First-principles data

| compound | space group | system | method | remark | result | observed |
|---|---|---|---|---|---|---|
| CsCaAs | P4/nmm | - | r2SCAN+rVV10 | - | density 3.78 g/cm³; energy above competing phases -107 meV/atom; cohesive energy 3.10 eV/atom | - |
| monoclinic CaLuAlO4 | C2, No. 5 | - | DFT-r2SCAN | - | theoretical least direct gap 5.06 eV | - |
| monoclinic Ni2Co2O5 | C2/m, No. 12 | - | r2SCAN+U | - | density 6.22 g/cm³; energy above competing phases 71 meV/atom | - |
| LiSrSb | Pnma | - | HSEsol | - | magnetic moment 0.00 μB per atom | - |
| monoclinic K3YCr2O6 | C2/m, No. 12 | - | r2SCAN+U | the magnetic order is undecided | magnetic moment 0.50 μB per atom | - |
| orthorhombic ScCrP | Pnma, No. 62 | spin polarisation off | DFT-r2SCAN | - | shear modulus 77 GPa; Young's modulus 196 GPa | - |
| orthorhombic KAsO2 | Pbcm, No. 57 | - | DFT-HSE06 | - | theoretical band gap 5.13 eV | - |
| rhombohedral K3BP2 | R-3m, No. 166 | - | r2SCAN+rVV10 | - | volume 28.1 Å³ per atom | K3BP2 (C2/c): volume 29.20 Å³/atom (diffraction) |